{"compound": "C15b ZrNi₅", "method": "SevenNet-0 (machine-learned potential)", "frequency of the lowest Γ-point optical mode (negative values denote imaginary frequencies) [cm^-1]": 83.61}
{"compound": "Cu3Au-type Pt₃Sn", "system": "(111) in-plane biaxial strain of -0.5%", "measured": "unstrained Pt3Sn (Pm-3m): volume = 16.00 Å³/atom (diffraction)", "method": "rMS-RPBEl", "volume per atom [Å³/atom]": 16.0}
{"compound": "Pt₂Te", "space_group": "P6₃/mmc", "system": "+1.5% axial strain in the [11̄00] direction", "method": "DFT-HSE06", "calculated energy gap [eV]": 0.00}
{"compound": "Hf₂NiAl", "space_group": "Pmm2", "method": "optB86b-vdW", "E_f [eV atom⁻¹]": -0.29}
{"compound": "hexagonal close-packed Ca", "measured": "Ca (phase not stated): Debye temperature = 230 K (representative value)", "method": "DFT-PBEsol", "Debye characteristic temperature from elastic data [K]": 232.1}
{"compound": "Ag₂CdSiSeTe₃", "space_group": "Cm", "system": "(100) in-plane biaxial strain of -3.6%", "method": "DFT-HSE06", "remark": "without LO-TO splitting", "highest-frequency Γ mode without LO–TO splitting [cm^-1]": 405}
{"compound": "VMo", "space_group": "Imma", "method": "DFT-PBEsol", "frequency of the lowest Γ-point optical mode (negative values denote imaginary frequencies) [cm^-1]": 203.7, "electron-phonon coupling strength λ": 0.290, "electronic mean free path ℓ at room temperature [nm]": 10.94}
{"compound": "K₃LuNb₂O₈", "space_group": "P3̄m1", "method": "DFT-PBEsol", "electron effective mass [mₑ]": 1.01}
{"compound": "Al₄AsSb₃", "space_group": "I4̄2m", "method": "DFT-PBEsol", "electron effective mass [mₑ]": 0.18}
{"compound": "Ga₄NP₂As", "space_group": "Pmm2", "method": "OFR2", "density of electronic states g(E) within roughly 0.4 eV on either side of the Fermi level [states/eV per atom]": 0.024}
{"compound": "BaMgLi₂V₂O₈", "space_group": "P3̄", "method": "DFT-PBEsol", "GH [GPa]": 46.97, "polycrystalline Young's modulus (Hill) [GPa]": 118.7, "elastic constant C11 [GPa]": 149.2, "elastic constant C12 [GPa]": 59.06, "elastic constant C13 [GPa]": 49.51}
{"compound": "BaCoIrCu", "space_group": "Cm", "method": "DFT-r2SCAN", "lattice constant a [Å]": 7.335, "lattice constant b [Å]": 4.237, "c [Å]": 6.125, "D_calc [g/cc]": 8.606, "average nearest-neighbor distance ⟨dNN⟩ [Å]": 2.621, "mean interatomic distance between iridium and its 6 nearest neighbouring atoms [Å]": 2.485}
{"compound": "LaNi2As2", "space_group": "I4/mmm", "system": "-1.5% biaxial strain in the (001) plane", "method": "DFT-r2SCAN", "strain perpendicular to the (001) plane [%]": 3.047}
{"compound": "RhScAl₂S₆", "space_group": "R3̄", "method": "DFT-PBEsol", "volume per atom [Å³/atom]": 18.1}
{"compound": "CePdAs", "space_group": "P6₃/mmc", "method": "DFT-PBEsol", "volume per atom [Å³/atom]": 20.5}
{"compound": "CaPb3", "space_group": "Pm-3m", "measured": "band gap = 0 eV (L1_2, a metal, no gap)", "method": "DFT-r2SCAN", "calculated energy gap [eV]": 0.00}